Relaxed structures from a DFT study of N on O's site in PbZrO3 (Pbam)

They can include metastable forms and reference structures, such as a clean host or a free molecule. Learned potentials proposed many of the starting structures, and made any amorphous part.

A periodic cell (NO47Pb16Zr16, charge -1), relaxed in r2SCAN with forces of up to 0.16 eV/Å left:
80
Lattice="-5.9157 0 8.2202 5.9157 0 8.2202 0 11.8259 0" pbc="T T T"
O 0.216 2.787 1.831
O -0.198 9.017 1.821
Zr 1.427 4.435 2.045
Zr -1.424 7.386 2.048
N -0.003 5.904 2.411
O -0.003 11.821 2.421
Pb -1.565 4.585 3.913
Pb 1.573 7.229 3.933
Pb 1.159 1.443 4.098
O -1.3 1.801 4.11
O 1.677 4.027 4.122
O -1.675 7.795 4.123
O 1.306 10.02 4.111
Pb -1.152 10.382 4.115
O 0.003 -0.001 5.82
O -2.958 5.91 5.79
O 2.959 5.911 5.784
O 0.005 5.914 5.922
O 2.961 -0.001 6.024
O -2.94 11.811 6.022
Zr -1.541 1.489 6.147
Zr 1.548 10.338 6.148
Zr 4.386 1.47 6.169
Zr 1.442 4.445 6.164
Zr -1.438 7.373 6.166
Zr -4.379 10.357 6.17
O 0.173 2.835 6.41
O 3.146 3.085 6.389
O -3.149 8.731 6.389
O -0.178 8.995 6.403
O -2.841 3.027 6.49
O 2.839 8.79 6.495
O -1.159 1.119 8.215
O 4.728 1.145 8.222
Pb -4.689 1.541 8.188
Pb 1.214 1.522 8.181
Pb -1.749 4.367 8.219
Pb 4.202 4.419 8.189
O -4.12 4.805 8.235
O 1.798 4.764 8.209
O 4.123 7.01 8.234
O -1.793 7.056 8.21
Pb -4.194 7.41 8.192
Pb 1.755 7.46 8.229
Pb -1.205 10.297 8.188
Pb 4.695 10.281 8.198
O -4.721 10.679 8.22
O 1.163 10.705 8.213
O 0.226 2.781 10.02
O -2.711 3.093 10.027
O 2.731 8.744 10.017
O -0.204 9.022 10.013
O 3.195 3.143 10.086
O -3.175 8.695 10.074
Zr -1.521 1.446 10.267
Zr 4.382 1.471 10.273
Zr 1.424 4.437 10.283
O -0.008 5.901 10.329
Zr -1.423 7.385 10.285
Zr -4.382 10.348 10.274
Zr 1.524 10.373 10.269
O 2.937 0.023 10.415
O -2.953 11.816 10.416
O -2.937 5.902 10.686
O 2.925 5.927 10.684
O -0.004 11.818 10.673
Pb 1.144 1.504 12.325
O -1.312 1.838 12.328
O 1.445 4.088 12.326
Pb -1.79 4.425 12.323
Pb 1.8 7.393 12.341
O -1.452 7.736 12.326
O 1.318 9.983 12.329
Pb -1.141 10.325 12.343
O 0.005 -0.001 14.021
Zr 1.453 4.447 14.348
O 0.004 5.914 14.345
Zr -1.451 7.373 14.348
O 0.182 2.821 14.647
O -0.186 9.007 14.639

A periodic cell (NO47Pb16Zr16, charge +1), relaxed in r2SCAN with forces of up to 0.24 eV/Å left:
80
Lattice="-5.9157 0 8.2202 5.9157 0 8.2202 0 11.8259 0" pbc="T T T"
O 0.335 2.635 1.83
O -0.211 9.099 1.886
Zr 1.41 4.265 2.018
N -0.432 5.396 2.104
O 0.654 6.422 2.14
Zr -1.369 7.355 2.071
O 0.039 11.798 2.498
Pb -1.746 4.429 3.993
O 1.789 4.459 4.028
Pb -1.131 10.322 4.008
Pb 1.199 1.32 4.096
O -1.281 1.835 4.109
O -1.573 7.651 4.129
O 1.363 9.965 4.122
Pb 1.748 7.461 4.31
O 0.022 11.795 5.81
O -3.031 6.001 5.896
O 3.013 11.819 5.906
O -2.917 0.017 6.141
Zr -1.5 1.504 6.13
Zr 1.467 4.455 6.136
O -0.011 5.885 6.069
O 2.899 6.009 6.123
Zr -4.314 10.347 6.141
Zr 4.416 1.475 6.19
O 3.157 3.09 6.162
Zr -4.429 4.421 6.178
Zr -1.406 7.365 6.207
Zr 1.588 10.377 6.178
O 0.202 2.836 6.368
O -3.009 8.813 6.371
O 2.858 8.773 6.376
O -0.079 8.938 6.44
O -2.809 3.044 6.464
Pb -4.637 1.393 8.092
Pb -4.215 7.361 8.109
Pb -1.153 10.4 8.086
O 4.728 1.124 8.219
O -1.108 1.162 8.222
Pb 1.26 1.629 8.199
Pb -1.614 4.406 8.166
Pb 4.251 4.506 8.215
O 1.735 4.593 8.226
O 4.266 7.151 8.231
Pb 1.863 7.403 8.152
Pb 4.729 10.204 8.222
O -4.708 10.635 8.221
O 1.232 10.738 8.216
O -4.034 4.831 8.301
O -1.818 6.98 8.279
O -0.07 8.974 10.019
O 0.302 2.728 10.095
O -2.618 3.218 10.142
O -3.154 8.598 10.11
O 2.879 8.793 10.051
O 3.28 3.191 10.192
Zr -1.321 7.52 10.24
Zr -1.497 1.447 10.261
Zr 4.42 1.469 10.265
Zr 1.39 4.495 10.277
O -0.219 5.769 10.319
Zr -4.341 10.288 10.265
Zr 1.602 10.365 10.268
O -2.961 0.018 10.425
O 2.972 0.046 10.438
O 2.8 6.028 10.598
O -0.005 11.798 10.683
Pb 1.212 1.507 12.229
O -1.241 1.857 12.321
O -1.723 7.412 12.266
O 1.406 10.027 12.321
O 1.492 4.142 12.354
Pb -1.672 4.247 12.427
Pb 1.87 7.374 12.363
Pb -1.091 10.463 12.412
O 0.032 0.011 14.01
Zr -1.375 7.344 14.334
O -0.012 5.85 14.379
O -0.13 8.98 14.526
O 0.181 2.839 14.675

A periodic cell (NO47Pb16Zr16, charge +3), relaxed in r2SCAN with forces of up to 0.24 eV/Å left:
80
Lattice="-5.9157 0 8.2202 5.9157 0 8.2202 0 11.8259 0" pbc="T T T"
O 0.381 2.577 1.84
O -0.203 9.075 1.864
N -0.464 5.404 2.133
O 0.524 6.252 2.165
O 0.019 11.779 2.517
O 1.79 4.413 4.023
Pb -1.148 10.355 4.05
Pb 1.242 1.309 4.086
O -1.297 1.903 4.104
Pb -1.897 4.284 4.06
O -1.588 7.663 4.127
O 1.378 9.962 4.126
Pb 1.836 7.588 4.338
O 0.013 11.794 5.76
O 2.987 0.029 5.928
O -3.013 5.99 5.871
O -2.916 0.035 6.12
Zr -1.463 1.491 6.146
Zr 1.454 4.456 6.088
O 2.908 5.995 6.135
Zr -4.311 10.366 6.122
Zr 4.438 1.456 6.184
Zr -4.431 4.42 6.24
O -0.032 5.853 6.155
Zr -1.395 7.374 6.175
Zr 1.574 10.403 6.201
O -2.69 3.148 6.313
O 3.25 3.168 6.3
O 2.827 8.753 6.297
O 0.259 2.811 6.361
O -3.037 8.785 6.438
O -0.09 8.949 6.432
Pb -4.618 1.339 8.094
Pb -1.545 4.474 8.13
Pb 1.816 7.366 8.099
Pb -4.151 7.468 8.097
Pb -1.169 10.385 8.115
O 4.768 1.135 8.222
O -1.108 1.176 8.222
Pb 1.286 1.625 8.225
Pb 4.109 4.418 8.168
O 1.756 4.595 8.226
O 4.275 7.144 8.231
Pb 4.742 10.224 8.198
O -4.704 10.647 8.221
O 1.209 10.759 8.218
O -4.052 4.798 8.304
O -1.814 6.98 8.275
O 2.88 8.851 10.006
O -0.076 8.974 10.016
O 0.308 2.734 10.128
O -2.603 3.199 10.134
O -3.172 8.58 10.113
O 3.305 3.208 10.158
Zr -4.403 4.144 10.229
Zr -1.32 7.518 10.243
Zr -1.479 1.435 10.268
Zr 4.435 1.45 10.261
Zr 1.373 4.519 10.274
O -0.269 5.734 10.339
Zr 4.387 7.485 10.286
Zr -4.355 10.303 10.273
Zr 1.577 10.399 10.273
O -2.98 0.031 10.419
O 2.957 0.071 10.447
O 2.71 6.107 10.546
O -0.023 11.788 10.693
Pb 1.219 1.522 12.247
O -1.276 1.867 12.338
O 1.641 4.141 12.346
O -1.715 7.455 12.277
O 1.409 10.013 12.323
Pb 1.794 7.326 12.406
Pb -1.099 10.435 12.41
Pb -1.622 4.282 12.457
O 0.019 11.808 14.032
O -0.008 5.829 14.276
Zr -1.356 7.339 14.369
O -0.103 8.96 14.547
O 0.235 2.812 14.613

A periodic cell (NO47Pb16Zr16, charge +3, atomic moments summing to 1.5 μB), relaxed in r2SCAN:
80
Lattice="-5.9157 0 8.2202 5.9157 0 8.2202 0 11.8259 0" pbc="T T T"
O 0.325 2.651 1.842
O -0.202 9.059 1.864
N -0.342 5.508 2.153
O 0.643 6.319 2.167
O 0.023 11.783 2.483
O 1.816 4.454 3.995
Pb 1.215 1.289 4.119
O -1.314 1.824 4.111
Pb -1.867 4.294 4.096
O -1.605 7.675 4.119
O 1.371 9.994 4.129
Pb -1.14 10.373 4.079
Pb 1.821 7.591 4.311
O 0.015 11.797 5.764
O 2.985 0.02 5.931
O -3.025 5.993 5.889
O -2.927 0.027 6.137
Zr 1.461 4.449 6.062
O 2.891 6.009 6.141
Zr -4.309 10.347 6.111
Zr -1.486 1.492 6.157
Zr 4.421 1.464 6.169
O 3.215 3.152 6.235
O -0.031 5.864 6.168
Zr -1.403 7.387 6.156
Zr 1.574 10.391 6.214
O 0.233 2.823 6.331
Zr -4.438 4.414 6.258
O 2.837 8.761 6.329
O -2.726 3.122 6.363
O -3.03 8.79 6.419
O -0.082 8.948 6.439
Pb 1.774 7.308 8.025
Pb -4.648 1.323 8.076
Pb -1.499 4.498 8.102
Pb -4.164 7.447 8.101
Pb -1.188 10.376 8.109
O 4.751 1.135 8.217
O -1.089 1.151 8.224
Pb 1.289 1.622 8.206
Pb 4.133 4.428 8.159
O 1.732 4.584 8.21
O 4.272 7.103 8.244
Pb 4.752 10.272 8.167
O -4.704 10.639 8.22
O 1.185 10.785 8.219
O -4.041 4.819 8.321
O -1.807 6.988 8.275
O 2.826 8.863 9.964
O -0.1 8.993 10.014
O 0.328 2.711 10.125
O -2.555 3.18 10.117
O -3.175 8.569 10.133
O 3.266 3.182 10.171
Zr -4.316 4.083 10.218
Zr -1.313 7.512 10.246
Zr -1.461 1.404 10.267
Zr 4.407 1.459 10.269
Zr 1.405 4.482 10.271
O -0.214 5.753 10.331
Zr 4.299 7.58 10.262
Zr -4.347 10.297 10.276
Zr 1.543 10.422 10.277
O -2.964 0.01 10.406
O 2.937 0.074 10.427
O 2.809 6.041 10.582
O -0.027 11.781 10.72
Pb 1.227 1.551 12.262
O -1.25 1.867 12.331
O -1.711 7.439 12.285
O 1.399 10.004 12.319
O 1.592 4.152 12.366
Pb 1.775 7.285 12.433
Pb -1.116 10.413 12.443
Pb -1.568 4.287 12.473
O 0.015 11.804 14.055
O -0.014 5.83 14.281
Zr -1.361 7.338 14.386
O -0.12 8.97 14.536
O 0.211 2.814 14.627

A periodic cell (NO47Pb16Zr16, atomic moments summing to 0.7 μB), relaxed in r2SCAN with forces of up to 0.12 eV/Å left:
80
Lattice="-5.9157 0 8.2202 5.9157 0 8.2202 0 11.8259 0" pbc="T T T"
O 0.275 2.732 1.838
O -0.143 8.947 1.781
N -0.093 5.822 2.399
O -0.054 11.788 2.442
Pb -1.751 4.515 3.895
Pb 1.171 1.438 4.068
O -1.323 1.881 4.109
O 1.694 4.027 4.111
Pb 1.632 7.231 4.069
O -1.691 7.801 4.119
O 1.319 9.998 4.112
Pb -1.168 10.388 4.184
O 0.017 0.021 5.786
O -2.885 5.844 5.761
O 2.972 5.915 5.767
O 0.075 5.971 5.947
O -2.904 11.779 6.008
O 2.978 11.809 6.026
Zr -1.527 1.49 6.146
Zr 4.385 1.474 6.153
Zr 1.44 4.427 6.157
Zr -1.419 7.362 6.158
Zr 1.545 10.35 6.151
Zr -4.379 10.375 6.164
O 0.151 2.858 6.424
O 3.137 3.085 6.387
O -3.203 8.673 6.381
O -0.208 9.023 6.388
O -2.847 3.012 6.5
O 2.803 8.76 6.468
O -1.155 1.128 8.215
O 4.722 1.171 8.218
Pb -4.685 1.513 8.151
Pb 1.218 1.505 8.183
Pb -1.728 4.39 8.182
Pb 4.21 4.418 8.211
O 1.795 4.75 8.21
O -4.14 4.791 8.233
O -1.791 7.05 8.2
O 4.135 7.02 8.229
Pb -4.181 7.457 8.222
Pb 1.741 7.451 8.216
Pb -1.21 10.296 8.222
Pb 4.705 10.291 8.18
O -4.724 10.684 8.217
O 1.161 10.714 8.212
O -2.676 3.132 10.032
O -3.106 8.772 10.009
O 2.777 8.795 9.976
O -0.159 8.976 9.999
O 0.263 2.751 10.065
O 3.244 3.189 10.096
Zr -1.525 1.437 10.263
Zr 4.391 1.462 10.264
Zr -4.442 4.376 10.262
Zr 1.405 4.46 10.258
Zr -1.437 7.391 10.289
Zr 4.419 7.452 10.28
Zr -4.388 10.345 10.287
Zr 1.515 10.382 10.272
O -3.014 0.047 10.411
O 2.884 0.083 10.422
O -0.087 5.835 10.362
O -3.007 5.948 10.666
O 2.865 5.979 10.652
O -0.046 11.785 10.655
Pb 1.159 1.51 12.272
O -1.327 1.835 12.319
O 1.623 4.067 12.316
Pb -1.781 4.42 12.311
O -1.513 7.75 12.327
O 1.32 9.98 12.327
Pb 1.756 7.406 12.422
Pb -1.154 10.327 12.369
O 0.015 0.004 14.037
O 0.065 5.959 14.275
Zr 1.451 4.438 14.363
Zr -1.432 7.369 14.362
O 0.17 2.846 14.61
O -0.207 9.027 14.624

A periodic cell (NO47Pb16Zr16, charge +2, atomic moments summing to 0.8 μB), relaxed in r2SCAN with forces of up to 0.16 eV/Å left:
80
Lattice="-5.9157 0 8.2202 5.9157 0 8.2202 0 11.8259 0" pbc="T T T"
O 0.35 2.621 1.838
O -0.218 9.096 1.882
N -0.418 5.431 2.115
Zr -1.443 7.424 2.067
O 0.601 6.352 2.151
O 0.031 11.791 2.502
Pb -1.862 4.338 4.033
O 1.794 4.429 4.021
Pb -1.135 10.338 4.03
Pb 1.207 1.311 4.075
O -1.304 1.849 4.105
O -1.59 7.659 4.124
O 1.374 9.963 4.122
Pb 1.797 7.533 4.346
O 0.024 11.797 5.788
O -3.018 5.984 5.884
O 3.011 11.819 5.918
O -2.91 0.009 6.141
Zr -1.486 1.493 6.136
Zr 1.446 4.452 6.1
O -0.002 5.891 6.097
O 2.927 5.972 6.141
Zr -4.316 10.352 6.133
Zr 4.426 1.461 6.18
O 3.194 3.12 6.236
Zr -4.434 4.412 6.212
Zr -1.4 7.367 6.187
Zr 1.574 10.39 6.186
O 2.822 8.74 6.324
O 0.215 2.829 6.366
O -2.762 3.079 6.401
O -3.037 8.786 6.401
O -0.095 8.948 6.431
Pb -4.64 1.373 8.091
Pb -1.584 4.428 8.148
Pb 4.146 4.439 8.129
Pb -4.176 7.416 8.081
Pb 1.842 7.384 8.138
Pb -1.164 10.39 8.096
O 4.747 1.115 8.217
O -1.109 1.16 8.224
Pb 1.266 1.623 8.208
O 1.733 4.584 8.219
O 4.267 7.151 8.234
Pb 4.737 10.218 8.211
O -4.711 10.64 8.221
O 1.22 10.737 8.216
O -4.035 4.817 8.303
O -1.814 6.981 8.272
O 2.875 8.806 10.033
O -0.071 8.963 10.02
O 0.301 2.724 10.112
O -2.608 3.207 10.133
O -3.159 8.589 10.108
O 3.264 3.178 10.175
Zr -4.445 4.21 10.229
Zr -1.326 7.512 10.241
Zr -1.49 1.432 10.262
Zr 4.421 1.464 10.258
Zr 1.379 4.501 10.269
O -0.25 5.742 10.329
Zr -4.35 10.287 10.267
Zr 1.588 10.371 10.268
O -2.976 0.022 10.422
O 2.968 0.047 10.436
O 2.766 6.048 10.577
O -0.014 11.787 10.687
Pb 1.218 1.509 12.22
O -1.261 1.86 12.327
O -1.718 7.429 12.275
O 1.409 10.02 12.32
O 1.573 4.135 12.353
Pb -1.651 4.264 12.434
Pb 1.841 7.349 12.383
Pb -1.096 10.442 12.415
O 0.031 -0.001 14.018
O -0.002 5.844 14.336
Zr -1.36 7.339 14.355
O -0.127 8.977 14.527
O 0.19 2.833 14.655

A periodic cell (NO47Pb16Zr16, charge +5), relaxed in r2SCAN with forces of up to 0.15 eV/Å left:
80
Lattice="-5.9157 0 8.2202 5.9157 0 8.2202 0 11.8259 0" pbc="T T T"
O 0.272 2.666 1.83
O -0.122 9.124 1.887
N -1.32 5.011 2.234
O -0.289 5.793 2.16
O 0.125 11.822 2.517
O 1.774 4.556 3.984
Pb 1.216 1.35 4.089
O -1.333 1.783 4.123
O -1.658 7.59 4.083
O 1.452 9.987 4.12
Pb -1.15 10.504 4.077
Pb 1.817 7.644 4.155
Pb -1.707 4.178 4.618
O 0.123 0.042 5.769
O 3.135 11.705 5.985
Zr 1.464 4.501 6.083
O 3.187 5.75 6.088
O -2.783 5.795 6.056
Zr -1.384 7.417 6.149
Zr -4.322 10.363 6.145
O -2.83 11.748 6.064
Zr -1.46 1.416 6.219
O 3.104 3.026 6.247
Zr -4.456 4.506 6.224
O 0.133 6.031 6.157
O 2.723 8.609 6.236
Zr 1.583 10.361 6.19
O 0.115 2.97 6.319
O -3.187 8.628 6.312
O -2.777 3.033 6.385
O -0.149 9.029 6.419
Pb 4.176 4.435 7.838
Pb -4.661 1.409 8.076
Pb -1.587 4.532 8.149
Pb 1.695 7.335 8.062
Pb 4.736 10.433 8.132
O -1.104 1.111 8.237
O 4.799 1.08 8.193
Pb 1.324 1.645 8.214
O 1.805 4.728 8.215
O 4.228 7.199 8.245
Pb -4.155 7.462 8.18
Pb -1.162 10.368 8.178
O -4.687 10.663 8.214
O 1.243 10.723 8.221
O -1.772 7.082 8.291
O -4.104 4.893 8.367
O 0.165 2.889 10.003
O 2.965 2.859 9.996
O -2.66 3.196 10.142
O 2.653 8.66 10.117
O -0.151 9.115 10.08
Zr -4.423 4.133 10.232
Zr 4.411 7.778 10.225
O -3.16 8.579 10.166
Zr -1.448 1.464 10.281
Zr 4.386 1.49 10.265
Zr 1.432 4.364 10.274
O 0.07 5.937 10.312
Zr -1.238 7.535 10.258
Zr -4.281 10.374 10.282
Zr 1.575 10.448 10.273
O -2.865 0.011 10.437
O 3.475 5.67 10.416
O 3.182 11.666 10.42
O 0.13 0.095 10.693
O -1.216 1.893 12.328
O 1.74 4.257 12.349
O -1.697 7.434 12.274
O 1.423 9.979 12.328
Pb 1.264 1.53 12.357
Pb -1.652 4.355 12.418
Pb -1.125 10.418 12.408
Pb 1.793 7.561 12.475
O 0.137 0.074 14.022
O 0.134 6.014 14.32
Zr -1.487 1.456 14.35
Zr -1.379 7.409 14.385
O -0.197 9.085 14.458
O 0.151 2.927 14.63

A periodic cell (NO47Pb16Zr16, charge +4, atomic moments summing to 0.8 μB), relaxed in r2SCAN with forces of up to 0.18 eV/Å left:
80
Lattice="-5.9157 0 8.2202 5.9157 0 8.2202 0 11.8259 0" pbc="T T T"
O 0.289 2.636 1.812
O -0.121 9.086 1.888
Zr 1.427 4.167 2.012
O -0.225 5.827 2.132
N -1.292 4.951 2.171
O 0.117 11.806 2.514
O 1.761 4.517 3.993
Pb 1.216 1.344 4.09
O -1.324 1.803 4.116
O -1.652 7.644 4.124
O 1.43 9.978 4.118
Pb -1.148 10.474 4.077
Pb 1.813 7.627 4.165
Pb -1.677 4.268 4.569
O 0.114 0.039 5.775
O 3.124 11.716 5.959
Zr 1.457 4.498 6.102
O -2.83 5.84 6.054
O 3.136 5.795 6.079
O 0.106 6.019 6.144
Zr -4.32 10.37 6.146
O -2.833 11.759 6.079
Zr -1.466 1.445 6.198
O 3.117 3.039 6.196
Zr -4.452 4.494 6.209
Zr -1.387 7.425 6.182
O 2.732 8.632 6.216
Zr 1.582 10.369 6.189
O 0.133 2.946 6.341
O -3.178 8.654 6.346
O -2.786 3.035 6.431
O -0.15 9.038 6.436
Pb 4.192 4.483 7.866
Pb -4.65 1.416 8.069
Pb -1.626 4.489 8.148
Pb 1.741 7.337 8.075
O -1.115 1.137 8.238
O 4.788 1.074 8.193
Pb 1.317 1.67 8.238
O 1.795 4.696 8.202
O 4.219 7.236 8.216
Pb -4.16 7.445 8.179
Pb -1.152 10.401 8.182
Pb 4.746 10.397 8.156
O -4.693 10.649 8.218
O 1.263 10.712 8.223
O -1.779 7.06 8.31
O -4.092 4.867 8.356
O 2.956 2.837 9.992
O 0.167 2.906 10.026
O 2.678 8.637 10.133
O -0.145 9.12 10.074
O -2.69 3.212 10.15
Zr 4.439 7.687 10.247
O -3.153 8.584 10.165
Zr -1.461 1.488 10.278
Zr 4.389 1.482 10.265
Zr 1.464 4.395 10.28
O 0.147 5.992 10.318
Zr -1.223 7.532 10.255
Zr -4.284 10.364 10.282
Zr 1.59 10.43 10.275
O -2.866 0.01 10.438
O 3.436 5.665 10.425
O 3.185 11.66 10.424
O 0.13 0.092 10.669
Pb 1.251 1.541 12.332
O -1.217 1.879 12.325
O -1.699 7.417 12.258
O 1.435 9.982 12.328
O 1.726 4.228 12.358
Pb -1.702 4.335 12.438
Pb -1.12 10.449 12.406
Pb 1.823 7.551 12.464
O 0.126 0.065 14.01
O 0.106 5.989 14.332
Zr -1.488 1.46 14.365
Zr -1.379 7.41 14.364
O -0.195 9.084 14.455
O 0.165 2.9 14.633

A periodic cell (NO47Pb16Zr16, charge -1), relaxed in r2SCAN with forces of up to 0.14 eV/Å left:
80
Lattice="-5.9157 0 8.2202 5.9157 0 8.2202 0 11.8259 0" pbc="T T T"
O 0.204 2.793 1.869
O -0.193 8.984 1.88
Zr 1.417 4.435 2.049
Zr -1.431 7.369 2.06
O -0.011 5.896 2.19
O -0.018 -0.001 2.487
Pb 1.162 1.47 4.103
O -1.336 1.853 4.112
O 1.635 4.076 4.111
Pb -1.814 4.454 4.12
Pb 1.808 7.417 4.1
O -1.629 7.718 4.116
O 1.299 9.974 4.143
Pb -1.125 10.346 4.111
O -2.956 5.9 5.798
O 2.962 5.895 5.789
O -0.008 11.824 5.805
O -2.976 0.046 5.974
O 2.958 0.004 6.024
O 0 5.904 6.04
Zr -1.528 1.479 6.156
Zr 4.39 1.473 6.158
Zr 1.432 4.446 6.159
Zr -1.422 7.368 6.165
Zr -4.376 10.378 6.189
Zr 1.546 10.358 6.163
O -3.153 8.712 6.349
O 0.197 2.821 6.41
O -2.751 3.114 6.39
O 3.149 3.088 6.415
O 2.742 8.698 6.371
O -0.197 8.998 6.42
O -1.191 1.141 8.219
O 4.755 1.151 8.218
Pb -4.656 1.412 8.219
Pb 1.204 1.537 8.218
Pb -1.759 4.386 8.218
Pb 4.165 4.372 8.221
O -4.142 4.774 8.22
O 1.796 4.78 8.218
O 4.129 7.049 8.22
O -1.803 7.074 8.219
Pb 1.742 7.442 8.223
Pb -4.175 7.511 8.221
Pb -1.198 10.28 8.223
Pb 4.806 10.314 8.222
N -4.754 10.731 8.219
O 1.163 10.686 8.219
O 0.198 2.819 10.029
O -2.748 3.116 10.048
O 3.148 3.091 10.024
O -0.194 8.995 10.017
O -3.145 8.718 10.083
O 2.748 8.702 10.067
Zr -1.529 1.479 10.284
Zr 4.389 1.472 10.277
Zr 1.429 4.448 10.279
Zr -1.424 7.369 10.275
Zr -4.374 10.375 10.251
Zr 1.546 10.357 10.275
O 2.954 0.005 10.42
O -0.006 5.9 10.397
O -2.978 0.047 10.458
O -0.007 -0.001 10.634
O -2.961 5.906 10.641
O 2.959 5.898 10.645
Pb 1.164 1.465 12.341
O -1.34 1.853 12.325
O 1.635 4.078 12.327
Pb -1.814 4.454 12.314
Pb 1.808 7.419 12.349
O -1.627 7.721 12.323
O 1.296 9.972 12.296
Pb -1.129 10.346 12.332
O -0.018 0 13.948
O -0.008 5.9 14.248
Zr 1.416 4.433 14.391
Zr -1.432 7.369 14.38
O 0.201 2.796 14.571
O -0.196 8.988 14.557

A periodic cell (NO47Pb16Zr16, charge +1), relaxed in r2SCAN with forces of up to 0.29 eV/Å left:
80
Lattice="-5.9157 0 8.2202 5.9157 0 8.2202 0 11.8259 0" pbc="T T T"
O -0.039 8.901 1.819
O 0.247 2.783 1.952
Zr 1.463 4.471 2.075
Zr -1.376 7.362 2.085
O -0.105 5.766 2.196
Zr 1.347 10.508 2.17
O -0.059 11.821 2.62
Pb -1.739 4.45 3.963
O 1.691 4.176 4.138
O -1.569 7.556 4.14
O 1.581 9.874 4.093
Pb 1.151 1.564 4.183
O -1.334 1.876 4.152
Pb 1.751 7.31 4.283
Pb -1.351 10.322 4.406
O 0.045 11.803 5.774
O 2.993 5.884 5.891
O -2.853 11.691 5.983
O -2.887 5.851 6.127
O -3.194 8.614 6.096
O 2.995 11.782 6.089
Zr -1.522 1.441 6.172
Zr 4.424 1.409 6.215
Zr 1.444 4.425 6.225
O 0.101 5.973 6.162
Zr -1.413 7.342 6.209
Zr -4.416 10.334 6.235
Zr 1.574 10.326 6.152
O 3.188 3.086 6.303
O -0.239 9.069 6.265
O 0.193 2.805 6.396
O 2.736 8.643 6.399
O -2.807 2.997 6.481
Pb -4.225 7.304 8.005
Pb -1.794 4.308 8.148
O -1.166 1.174 8.235
O -4.188 4.654 8.247
O 1.833 4.689 8.243
O 4.163 7.064 8.236
Pb 4.638 10.218 8.241
O 1.233 10.565 8.239
N -4.96 10.98 8.249
O 4.765 1.145 8.269
Pb 1.198 1.458 8.26
Pb -4.625 1.632 8.256
Pb 4.237 4.426 8.254
Pb 1.825 7.37 8.275
O -1.8 7.521 8.309
Pb -1.197 10.204 8.251
O -3.907 9.938 8.387
O 0.262 2.747 10.087
O 3.236 3.133 10.13
O -2.692 3.156 10.096
O 2.792 8.704 10.188
O -0.282 9.033 10.187
Zr -1.541 1.449 10.293
Zr 4.389 1.456 10.31
Zr 1.474 4.393 10.296
O 0.009 5.826 10.349
Zr -1.324 7.225 10.327
Zr 1.54 10.344 10.3
O -2.959 11.807 10.45
O 2.909 0.041 10.456
O -3.112 6.183 10.462
O 0.008 0 10.649
O 2.973 5.891 10.561
Pb 1.177 1.413 12.303
O -1.345 1.831 12.343
Pb 1.851 7.523 12.342
O -1.681 7.731 12.315
Pb -1.167 10.356 12.284
O 1.698 4.128 12.351
O 1.313 9.993 12.353
Pb -1.784 4.217 12.499
O 0.019 0.002 13.94
O 0.055 5.938 14.326
Zr 1.44 4.412 14.366
Zr -1.425 7.354 14.365
O 0.159 2.833 14.591
O -0.171 8.969 14.697

A periodic cell (NO47Pb16Zr16, charge +3), relaxed in r2SCAN with forces of up to 0.19 eV/Å left:
80
Lattice="-5.9157 0 8.2202 5.9157 0 8.2202 0 11.8259 0" pbc="T T T"
O 0.265 2.78 1.793
O 0.097 8.848 1.816
Zr 1.487 4.438 2.072
Zr -1.339 7.346 2.088
O -0.102 5.726 2.204
Zr 1.293 10.484 2.297
O -0.073 0.01 2.656
Pb -1.689 4.37 3.953
O -1.325 1.931 4.148
O 1.709 4.277 4.131
O -1.545 7.556 4.135
O 1.66 9.837 4.142
Pb 1.722 7.201 4.183
Pb 1.144 1.513 4.303
Pb -1.5 10.213 4.482
O -0.01 11.793 5.791
O -2.944 11.757 5.941
O 2.853 6.082 6.008
O -3.01 8.816 6.026
O 2.849 0.091 6.073
O -3.039 6.02 6.092
Zr -1.561 1.413 6.167
Zr 4.384 1.384 6.198
Zr 1.453 4.415 6.227
O 0.003 5.869 6.181
Zr -1.39 7.323 6.225
Zr 1.549 10.324 6.166
O 3.249 3.166 6.262
O -0.145 9.009 6.299
O 0.214 2.785 6.359
O -2.816 3.018 6.516
O 2.986 8.915 6.613
Pb -4.195 7.151 8.122
O -1.21 1.247 8.236
Pb -4.789 1.643 8.231
Pb -1.68 4.191 8.214
Pb 4.295 4.388 8.232
O 1.839 4.648 8.249
O -4.164 4.724 8.245
O 4.265 7.071 8.236
Pb 4.418 10.03 8.207
Pb -1.158 10.13 8.228
O 1.19 10.653 8.239
N -4.902 11.007 8.248
O 4.716 1.163 8.267
Pb 1.189 1.442 8.264
Pb 1.903 7.242 8.252
O -1.782 7.532 8.307
O -3.938 10.142 8.369
O 3.003 8.904 9.982
O 0.236 2.768 10.115
O -2.707 3.133 10.091
O 3.29 3.186 10.193
O -0.244 9.019 10.162
Zr -1.567 1.389 10.291
Zr 4.358 1.419 10.323
Zr 1.485 4.377 10.295
O -0.008 5.797 10.345
Zr -1.304 7.223 10.33
Zr 1.533 10.321 10.282
O -3.146 6.237 10.407
O 2.833 0.103 10.451
O 2.897 6.031 10.521
O -2.939 11.71 10.482
O -0.017 11.824 10.647
Pb -1.26 10.344 12.225
Pb 1.17 1.376 12.257
O -1.359 1.865 12.344
O -1.701 7.722 12.313
O 1.337 9.999 12.302
O 1.709 4.185 12.362
Pb 1.896 7.333 12.435
Pb -1.744 4.174 12.451
O -0.057 11.804 13.911
O -0.013 5.845 14.296
Zr 1.461 10.296 14.309
Zr 1.469 4.395 14.371
Zr -1.386 7.34 14.352
O 0.193 2.801 14.721
O -0.06 8.914 14.732
